First-principles data

According to HSE06@PBE, Mg3Zn5S4Se4 (space group Pm) (+0.75% uniaxial strain parallel to [010]) has a computed smallest direct gap of 2.949 eV.

According to PBE+D3, Sn3Ge3N8 (space group R3) (+1.6% (0001) biaxial strain, out-of-plane dimension fixed) has a computed smallest direct gap of 0.280 eV.

At the HSE06 level, Rb3As5O9 (space group P31m) shows a computed smallest direct gap of 4.265 eV.

At the HSE06 level, a sheet of Hf4S3Te3Se2 (+1% biaxial strain in its plane) shows a computed smallest direct gap of 0.464 eV.

At the LDA level, Al7N2P3As2 (space group Imm2) (+1% uniaxial strain parallel to [001]) shows a computed smallest direct gap of 0.251 eV.

At the HSE06 level, Tl2Ga2SeTe3 (space group Fmm2) shows a computed smallest direct gap of 0.730 eV.

According to PBEsol0, lutetium niobate (space group P-4m2) has a computed smallest direct gap of 4.141 eV.

According to HSE06, LaBi2AlO6 (space group Pmn2_1) has a computed smallest direct gap of 3.184 eV.

At the HSE06 level, Pb3ZrTi2O9 (space group Pmm2) (biaxial ε_∥ = +2%, (001) plane) shows a computed smallest direct gap of 3.622 eV.

According to HSE06@PBE, NaLiNb2O6 (space group R3) has a computed smallest direct gap of 5.273 eV.

At the HSE06@PBE level, Mg2CdZnO4 (space group Pm) shows a computed smallest direct gap of 2.765 eV.

At the HSE06@PBE level, Ba2ZrSnO6 (space group P4/mmm) (biaxial ε_∥ = -2.4%, (110) plane) shows a computed smallest direct gap of 5.863 eV. In the lab, unstrained BaZr0.5Sn0.5O3 (alloy, Pm-3m) shows a band gap of 4.2 eV (UV-vis diffuse reflectance at room temperature).

According to mBJ, Cd2TeSe (space group P-4m2) (-4.5% (001) biaxial strain, out-of-plane dimension fixed) has a computed smallest direct gap of 1.676 eV.

According to HSE06@PBE, In3GaO6 (space group R3) (biaxial ε_∥ = -2%, (0001) plane) has a computed smallest direct gap of 2.802 eV.

At the r²SCAN level, a 2D sheet of Zr3Se4S2 shows a computed smallest direct gap of 1.566 eV.

At the HSE06@PBE level, tantala (space group C2/m) (starting from the C2/m structure) shows a computed smallest direct gap of 5.137 eV. In experiments on Ta2O5 (Amm2), the band gap is 4.0 eV (powder, diffuse reflectance).

At the HSEsol level, Pb2SnTiO6 (space group P4mm) shows a computed smallest direct gap of 3.243 eV.

At the HSEsol level, a 2D sheet of TiSSe shows a computed smallest direct gap of 1.633 eV.

According to PBE0+D3(BJ)-ATM, Sc2TaVO8 (space group I-4) (+3% (001) biaxial strain, out-of-plane dimension fixed) has a computed smallest direct gap of 4.809 eV.

At the PBE+D3 level, demicheleite-(Br) (BiSBr) (space group Pnma) shows a computed smallest direct gap of 2.000 eV. As measured, BiSBr (Pnma) has a smallest direct gap of 2.25 eV (nanostructure, optical absorption).

At the TPSS level, hexagonal boron nitride shows a computed smallest direct gap of 3.726 eV. When BN (hexagonal (layered), P63/mmc) is measured, the smallest direct gap is 6.42 eV (film, 300 K, photocurrent excitation spectroscopy).

According to HSE06@PBE, BiGaO3 (space group C2/m) (+1.6% uniaxial strain along [001]) has a computed smallest direct gap of 2.914 eV.

According to HSE06, In3ScN4 (space group Pm) has a computed smallest direct gap of 1.729 eV.

At the GGA-PBEsol level, Rb2Au2I3Cl3 (space group Fmm2) shows a computed smallest direct gap of 0.557 eV.

At the HSE06@PBE level, KSrI3 (space group P4/mbm) shows a computed smallest direct gap of 4.324 eV.

At the HSE06 level, GaAl3O6 (space group R3) shows a computed smallest direct gap of 6.787 eV. When GaAl3O6 (alloy, R-3c) is measured, the band gap is 7.88 eV (film, XPS energy-loss onset).

According to optB88-vdW, AuBiCl4 (space group C2/m) has a computed smallest direct gap of 0.946 eV.

According to GLLB-SC, NaScHf2O6 (space group I-42m) (pressure: 4 GPa) has a computed smallest direct gap of 6.214 eV.

At the GW (G0W0@PBEsol) level, wurtzite AlAs (space group P63mc) shows a computed smallest direct gap of 2.403 eV. When AlAs (zincblende, F-43m) is measured, the smallest direct gap is 3.14 eV (300 K, transmission).

According to GGA-PBEsol, wolframite-type scandium tantalate has a computed smallest direct gap of 3.977 eV.

At the HSE06@PBE level, Cd2AlNbS6 (space group R3) shows a computed smallest direct gap of 2.126 eV.

At the PBE0 level, orthorhombic CsPbBr3 (space group Pnma) (+2.4% biaxial strain in the (001) plane) shows a computed smallest direct gap of 4.510 eV.